Calculated properties

According to WC, SrLaYAg (P4mm, tetragonal) (on the lattice of CaLaYAg) has a computed band gap of 0.0 eV. According to DFT (PBEsol), Rb2PbZnF6 (Fm-3m, cubic) has a volume of 17 Å³/atom. At the PET-OMAD-S (machine-learned potential) level, Ge3Si5 (P-43m, cubic) shows a formation energy of 0.0 eV/atom. At the optB86b-vdW level, HfPt2S4Se2 (P-3m1, trigonal) shows a lowest optical phonon at the zone centre (negative if imaginary) of 24.20 cm⁻¹. At the hybrid DFT (HSE06) level, Mn2CoZn (P4mm) shows a volume of 15 Å³/atom. According to r2SCAN+SOC, MnPd3 (Pm-3m, cubic) (on the lattice of MnNi3) has a net magnetic moment of 1.1 μB/atom. According to optB88-vdW, Zr2VB4 (Immm, orthorhombic) has a volume of 11 Å³/atom. At the LAK level, HfZrGe2 (Pm) shows a density of states within about 0.4 eV of the Fermi level of 0.338 states/eV per atom. According to DFT (r2SCAN), CsRb2ReO4 (I-4, tetragonal) (+1.6% biaxial strain in the (001) plane) has a lattice constant a of 6.645 Å, a lattice constant c of 8.053 Å, a density of 5.175 g/cm³, a mean distance to the nearest neighbour of 2.235 Å, a shortest distance from Re to its first shell of neighbours of 1.822 Å and a longest distance from Re to its first shell of neighbours of 1.822 Å. According to SCAN, KNa2TlBrCl3 (Pm) (remark: doubtful: it includes the strain energy of another functional's geometry) has an energy of mixing from KNa2TlCl4 and KNa2TlBr4 in the P2/m structure of 3.647 meV/atom. Experiment gives AgAlTe2 (I-42d) a volume of 29.31 Å³/atom (diffraction). At the DFT (r2SCAN) level, silver aluminium telluride (Pmn21, orthorhombic) shows a volume of 31 Å³/atom. At the DFT (r2SCAN) level, HgZnSe2 (P-4m2, tetragonal) (at 6 GPa) shows a volume of 24 Å³/atom. According to rVV10, TiVBr6 (P-31m, trigonal) has a volume of 28 Å³/atom. According to hybrid DFT (HSE06), MgZn2SSe2 (I-4m2, tetragonal) has a computed band gap of 3.1 eV. According to PET-OMAD-S (machine-learned potential), Al5N2As2Sb (R3m) has an elastic constant C44 of 29.71 GPa, a Poisson's ratio (Hill average) of 0.345, a longitudinal speed of sound in a polycrystal of 5.377 km/s, a transverse speed of sound in a polycrystal of 2.615 km/s and an elastic Debye temperature of 332.6 K. According to DFT (r2SCAN), RuGe (P6/mmm, hexagonal) has a volume of 17 Å³/atom.